First-principles data

Compound & Symmetry & Case & Theory & Remark & Result & experimental value \\
\hline
Cu1 F6 Pt1 & No. 148 & +1% strain applied along the [0001] axis & DFT-PBEsol & - & calculated energy band gap 0.00 eV & - \\
Li1 Rb1 S2 Zn1 & No. 119 & - & DFT-r2SCAN & - & E_form -1.34 eV per atom & - \\
kesterite Cu2ZnGeTe4 & - & - & DFT-HSE06 & - & calculated minimum vertical band gap 0.732 eV & - \\
As2 In4 N1 Sb1 & No. 156 & - & DFT (LDA) & - & DOS within ~0.2 eV of EF 0.140 states/eV per atom & - \\
Co1 Pt1 Si4 & No. 123 & - & SOGGA & doubtful: the cell and its end members may not have kept one structure & excess enthalpy over a mechanical mixture of Fm-3m CoSi2 and Fm-3m PtSi2 -14.24 meV per atom & - \\
rock-salt TiN & Fm-3m & +2.4% biaxial strain in the (111) plane & MACE-MPA-0 (machine-learned potential) & - & V/N 9.8 Å³ per atom & unstrained TiN (Fm-3m): volume = 9.51 Å³/atom (diffraction) \\
Ag5 In1 & No. 155 & - & BEEF-vdW & - & V/N 19.3 Å³ per atom & - \\
Ge1 P1 Ru2 Y1 & No. 107 & - & DFT-r2SCAN & - & E_form -0.98 eV per atom & - \\
Al3 As2 P1 & No. 156 & +2% strain applied along the [1-100] axis & DFT-r2SCAN & - & strain energy 3.394 meV per atom; tension-positive uniaxial stress 2.483 GPa & - \\
Al1 Ga1 In1 Sb3 & No. 8 & - & DFT-PBEsol & without LO-TO splitting & highest-frequency Γ mode without LO–TO splitting 307 1/cm & - \\
Ag2 Al1 Se6 Sr2 Y1 & No. 8 & - & DFT-PBEsol & - & direction-averaged hole mass mh (harmonic mean) 0.288 m0; Hill-averaged shear modulus GH 26.88 GPa; Hill Young's modulus EH 69.75 GPa; Poisson's ratio (Voigt–Reuss–Hill average) 0.297; isotropic aggregate VP 4.040 km/s & - \\
As1 I1 Se2 Sr4 & No. 10 & - & PET-OMat-S+D3(BJ) (machine-learned potential) & - & bulk modulus B 38 GPa & - \\
In4BSb5 & Imm2 & - & N12 & - & DOS within ~0.2 eV of EF 0.050 states/eV per atom & - \\
Ag1 Cs2 Nb1 Se4 & No. 70 & - & DFT-r2SCAN & - & E_form -1.15 eV per atom & - \\
Cs1 K1 Rb2 S2 & No. 115 & - & BLYP & - & CBM effective mass 0.35 m0 & - \\
Ag2 Rh1 Ti1 & No. 139 & - & r²SCAN+rVV10 & - & E_form -0.20 eV per atom & - \\
Hf1 S8 Sn2 Zr1 & No. 119 & - & r²SCAN+SOC & - & E_form -0.98 eV per atom & - \\
Ge1 O7 Sc2 Si1 & No. 8 & - & DFT-r2SCAN & - & calculated energy band gap 5.03 eV & - \\
Ru1 V5 & No. 65 & -1.5% isotropic strain within the (100) plane & DFT-PBEsol & - & DOS within ~0.2 eV of EF 0.893 states/eV per atom; strain energy 5.438 meV per atom; average in-plane stress (tensile positive) -4.817 GPa & - \\
Mg1 Mn2 O7 Zn4 & No. 160 & - & DFT-r2SCAN & not the ground state & crystallographic density Dx 4.922 g cm⁻³; nearest-neighbor distance averaged over all atoms 1.979 Å; lattice constant a 3.255 Å; c-axis lattice parameter 55.99 Å; average distance from the Mn site to its 4 nearest neighbors 2.033 Å & - \\
Mg2 Pb1 Se4 Zn1 & No. 6 & at the lattice parameters of PbCd2ZnSe4 & DFT-HSE06 & - & minimum optical phonon frequency ω_min at the Γ point (imaginary modes negative) 32.10 1/cm & - \\
W1 Zr5 & No. 12 & - & DFT-PBEsol & - & bulk modulus B 105 GPa & - \\
Mg1 Sr2 Zn1 & No. 123 & under +2.25% shear between [100] and [001] & PBEsol+SOC & without LO-TO splitting & highest-frequency Γ mode without LO–TO splitting 169 1/cm & - \\
Au1 Ga1 V4 & No. 65 & - & DFT-r2SCAN & - & V/N 14.2 Å³ per atom & - \\
Mg2ScZn & P4mm & - & DFT-r2SCAN & - & basal-plane ρe-ph at 300 K 16.36 μΩ-cm; ρph(300 K) along c 19.51 μΩ-cm; electron-phonon coupling parameter 0.325; mean free path of electrons at 300 K 7.678 nm & - \\
Al1 Ni2 Rh1 & No. 123 & - & DFT (LDA) & - & total magnetic moment per atom 0.00 μB/atom & - \\
ZnS (zinc sulfide) & No. 156 & -1.5% isotropic strain within the (10-10) plane & DD-r²SCANH & - & calculated energy band gap 3.95 eV & unstrained ZnS (zincblende, F-43m): band gap = 3.66 eV (300 K) \\
HfPtSi & P63mc & - & DFT (LDA) & - & V/N 16.3 Å³ per atom & HfPtSi (Pnma): volume = 15.91 Å³/atom (diffraction) \\
As1 La1 P1 Ru2 & No. 107 & - & DFT-PBEsol & - & DOS within ~0.2 eV of EF 0.510 states/eV per atom; Hill-averaged shear modulus GH 67.70 GPa; Hill Young's modulus EH 169.8 GPa; C11 280.6 GPa; C12 117.8 GPa; C13 85.24 GPa & - \\
Al1 In1 O3 & No. 160 & - & MN12-SX & - & calculated minimum vertical band gap 3.724 eV & - \\
Hg1 S5 Sn4 & No. 166 & at the lattice parameters of PbSn4S5 & MACE-MPA-0 (machine-learned potential) & without LO-TO splitting & highest-frequency Γ mode without LO–TO splitting 206 1/cm & - \\
Ru2As3Bi & Pm & - & DFT-HSE06 & - & calculated energy band gap 0.43 eV & - \\